Compound; Space group; Case; measured; Functional; Remark; Calculated band gap [eV]
Pt10LiPdAg4; Cmmm; -; -; DFT (PBEsol); doubtful: it relaxed to a cell whose proportions differ from the given one's by over 8%; 0.0
ScPdNiGa; F-43m; (110)-oriented surface, 10.9 Å slab; -; r2SCAN-L; -; 0.0
SrMnNiGe2; I-4m2; (100)-oriented surface, 4.1 Å slab; -; HSE12s; -; 0.0
FeRh2Al8; Immm; (001)-oriented surface, 16.0 Å slab; -; r2SCAN+rVV10; not the ground state; 0.0
Ag2AlF5; -; (010)-oriented slab, ~14 Å thick, indexed on the ordered crystal's axes, outermost F replaced by Cl; -; HSE06 hybrid DFT; -; 2.7
V2AlC; -; (11-20)-oriented slab, roughly 7 angstroms thick, using the ordered phase's crystallographic axes; -; r2SCAN meta-GGA; -; 0.0
Hf3Ti2In; Cmmm; -; -; PBEsol+DMFT; -; 0.0
Fe6Co; R-3m; (0001)-oriented surface, 11.3 Å slab; -; HSE06 hybrid DFT; -; 0.0
CuAgZn4Al2Se8; Cm; -; -; DFT (PBEsol); doubtful: the gap is so narrow that the bands may be crossed or inverted; 0.1
MoRu2Ni2; I4mm; -; -; HISS; -; 0.0
Ti3In; Pm-3m; (111) surface, 11.9 Å film; -; DFT-LDA; -; 0.0
W4AlSe8; F-43m; (001)-oriented surface, 15.2 Å slab; -; MGGAC; -; 0.0
MnAl2; Fddd; -; -; DFT-LDA; -; 0.0
YScCS; R3m; -; -; r2SCAN+D3(BJ)-ATM; -; 0.0
MgZn6Ga2; Immm; (010)-oriented surface, 3.7 Å slab; -; HSE06 hybrid DFT; -; 0.0
Co3Zn; P-6m2; (11-20)-oriented surface, 6.3 Å slab; -; HSE06 hybrid DFT; -; 0.0
Ti2NbRu6Al3; P-3m1; -; -; r2SCAN meta-GGA; -; 0.0
Bi2As2Se3O4; Amm2; -; -; HSE06 hybrid DFT; -; 0.6
In5P2As3; C2; (100)-oriented surface, 19.0 Å slab; In5P2As3 (alloy, F-43m): band gap = 0.79 eV (film, 77 K, photoluminescence); HISS; -; 1.5
YSeO3F; P21/c; (001)-oriented surface, 10.6 Å slab; -; HSE06 hybrid DFT; -; 5.4
In2PAs; P4/mmm; -; -; PBEsol+D3(BJ); -; 0.0
MnCo3Ga4; P4/mmm; (110) surface, 9.9 Å film; -; r2SCAN meta-GGA; doubtful; 0.0
Nb5Mn4Ru; P4/mmm; (110)-oriented surface, 4.3 Å slab; -; HISS; -; 0.0
Rh2NiIn3; P-3m1; (10-10)-oriented surface, 11.6 Å slab; -; DFT (PBEsol); -; 0.0
LaH2F; P63mc; -; -; DFT-LDA; -; 2.3
Cs3Bi3S3Te2Se; Cm; -; -; HSE06 hybrid DFT; -; 1.8
Mo2AsS2; P21/m; (010)-oriented surface, 7.9 Å slab; -; HSE06 hybrid DFT; -; 0.0
Nb2IrPd; P4/mmm; (110)-oriented surface, 7.9 Å slab; -; HSE06 hybrid DFT; -; 0.0
InBi; P63mc; (11-20) surface, 7.1 Å film; -; HSE06 hybrid DFT; -; 0.9
Ga3N2P; P3m1; -; -; HSE06 hybrid DFT; -; 0.0
RhNbO4; -; (001) film, about 13 Å thick (on the ordered crystal's own axes), with Se for the outermost O; -; DFT (PBEsol); -; 0.3
BaAgCdGe2; F222; -; -; r2SCAN meta-GGA; -; 0.0